crystal, symmetry, system, functional, remark, theoretical bandgap energy [eV], experimental value
ordered NaAuTe₀.₅Se₀.₅, Amm2, "(010) facet, film 9.3 angstroms in thickness", DFT-HSE06, -, 2.85, -
NbN, I4₁md, "(110) facet, film 4.1 angstroms in thickness", DFT-PBE, -, 0.00, "bulk NbN (phase not stated): band gap = 0 eV (a metal, no gap)"
ordered Ga₀.₂Al₀.₄In₀.₄Sb, Cm, -, HSE06@PBE, -, 0.94, -
CdI2-type SnSe₂, -, "2D sheet, 2-layer-thick film", DFT-r2SCAN, -, 0.94, "bulk SnSe2 (CdI2 type (C6), P-3m1): band gap = 1.0 eV (indirect)"
PbZrBr₆, P312, "2D sheet, 2-layer-thick film", HSE06@PBE, -, 3.96, -
TaTe4, P4/mcc, "(110) surface, 9.2 Å film", DFT-HSE06, "doubtful: the step to a band edge, which was taken from another method's bands, may not hold here", 0.00, "bulk TaTe4 (P4/mcc): band gap = 0 eV (metallic, no gap)"
CuPt-ordered GaP₀.₅As₀.₅, R3m, -, HSE06@PBE, -, 1.47, "GaP0.5As0.5 (alloy, F-43m): band gap = 2.0 eV (300 K)"
MnFe₃, P6̄m2, "(112̄0) facet, film 6.1 angstroms in thickness", DFT (LDA), doubtful, 0.00, -
PtAu, P4/mmm, "(110) facet, film 8.0 angstroms in thickness", DFT-PBEsol, -, 0.00, "bulk Au0.5Pt0.5 (alloy): band gap = 0 eV (metallic, no gap)"
HfGeO₄, Cmmm, -, HSE06@PBE, -, 3.17, -
3R-MoSSe, R3m, -, HSE06@PBE, -, 1.11, "MoSSe (P3m1): optical gap = 1.78 eV (film, 1 layer, 0 K, photoluminescence of the neutral exciton)"
TaWSi₄, Cmmm, "(010) facet, film 12.0 angstroms in thickness", DFT-r2SCAN, -, 0.00, -
ZrTiO4, P2/c, -, DFT-PBE, -, 2.77, "ZrTiO4 (alloy, Pbcn): band gap = 3.65 eV (diffuse reflectance at room temperature)"
Si₂CGe, Pmn2₁, "(100) facet, film 11.7 angstroms in thickness", DFT (LDA), -, 0.00, -
ordered PtSe₁.₅Te₀.₅, P3m1, "2D sheet, 1 ML", DFT-r2SCAN, doubtful: the gap is so narrow that the bands may be crossed or inverted, 0.13, -
AlP, R3̄m, -, DFT-HSE06, -, 1.34, "AlP (cubic, F-43m): band gap = 2.42 eV"
LiBi4Sb4InTe14, P2/m, -, DFT (LDA), -, 0.00, -
Cs₂SnI₆ double perovskite, -, "(111) facet, film 7.0 angstroms in thickness", HSE06@PBE, -, 1.45, -
SrGa4, I4/mmm, -, rSCAN, -, 0.00, -
rutile GeO2, P42/mnm, "(100) surface, 8.9 Å film", HSE06@PBE, -, 3.94, "bulk GeO2 (rutile, P42/mnm): band gap = 4.68 eV"
Be3ZnSSe3, R3m, -, RPBE, -, 2.86, -
WPb₂, P6₂22, -, AM05, -, 0.00, -
CsGaSe3, P21/c, "(010) surface, 12.8 Å film", PBE0@PBE, -, 3.60, "bulk CsGaSe3 (monoclinic, one-dimensional chains with diselenide units, P21/c): band gap = 2.17 eV (powder, UV/vis diffuse reflectance)"
Ag₃Cd, Pnnm, -, optB86b-vdW, -, 0.00, -